DFT results

## orthorhombic Al8SiCN4S2 (Amm2)
r2SCAN meta-GGA results
volume: 13.8 Å³/atom

## monoclinic C2H2N6O4 (P21/c), at a pressure of 1.5 GPa
SevenNet-0+D3(BJ) (machine-learned potential) results
volume: 10.5 Å³/atom
expt.: C2H2N6O4 (P21/c) at ambient pressure: volume 11.47 Å³/atom (293 K, diffraction)

## rhombohedral AgNi8In3 (R3m), +1.5% equibiaxial strain in (10-10)
PET-OMat-S (machine-learned potential) results
volume: 13.9 Å³/atom

## orthorhombic BiSbO4 (Cmmm)
PET-MAD-S 1.6 (machine-learned potential) results
volume: 14.3 Å³/atom
expt.: BiSbO4 (C2/c): volume 12.86 Å³/atom (293 K, diffraction)

## tetragonal Pb2GeO4 (I4/mmm)
DFT-LDA results
volume: 13.0 Å³/atom

## trigonal SrNiSO6 (P312)
r2SCAN meta-GGA results
volume: 11.5 Å³/atom

## tetragonal MgHg2ZnTe4 (P-4m2), uniaxial strain ∥ [001]: +0.5%
HSE06 hybrid DFT results
volume: 33.3 Å³/atom

## Mo6Co7 (R-3m), +0.8% uniaxial strain along [0001]
r2SCAN meta-GGA results
volume: 12.9 Å³/atom
expt.: unstrained Mo6Co7 (R-3m): volume 12.90 Å³/atom (diffraction)

## In3PAs2 (I-4m2)
PET-OMat-S (machine-learned potential) results
volume: 28.6 Å³/atom

## Sc4SnBiTe2 (P2/m)
MACE-MPA-0 (machine-learned potential) results
volume: 26.2 Å³/atom

## orthorhombic La4CoBi2 (Cmmm)
HSE12 results
volume: 30.8 Å³/atom

## Cd4Zn2S3Te3 (P3m1)
HSE06 hybrid DFT results
volume: 28.1 Å³/atom

## tetragonal Cu2CrGeSe4 (I-42m), -1.5% equibiaxial strain in (001)
GGA-PBEsol results
volume: 21.5 Å³/atom

## orthorhombic Pb3SnSe3Te (Amm2), -3% equibiaxial strain in (001)
PET-MAD-S 1.6 (machine-learned potential) results
volume: 29.5 Å³/atom

## orthorhombic Rh5Cu2 (Immm), uniaxial strain ∥ [001]: +2.4%
HSE06 hybrid DFT results
volume: 13.3 Å³/atom

## cubic Sc3GeN (Pm-3m), at a pressure of 3 GPa
HSE12 results
volume: 15.9 Å³/atom

## orthorhombic Cu2CoS3 (Pmmn)
GGA-PBEsol results
volume: 17.5 Å³/atom

## Fe5Si (P-3m1), +0.5% biaxial strain in the (0001) plane
r2SCAN+rVV10 results
remark: doubtful
volume: 11.4 Å³/atom

## tetragonal PbCdS2 (I-42d)
GGA-PBEsol results
volume: 25.7 Å³/atom

## orthorhombic Cu6BiSbSe8 (Amm2)
GGA-PBEsol results
volume: 22.7 Å³/atom

## monoclinic MoRu2 (C2/m)
PET-OMat-S (machine-learned potential) results
volume: 14.4 Å³/atom

## L12 AgCu3
EAM (force field) results
volume: 13.5 Å³/atom

## W3Ru3AgAl (Pmm2)
GGA-PBEsol results
volume: 14.8 Å³/atom

## rhombohedral Hg2Zn5S4Se3 (R3m)
HSE06 hybrid DFT results
volume: 23.0 Å³/atom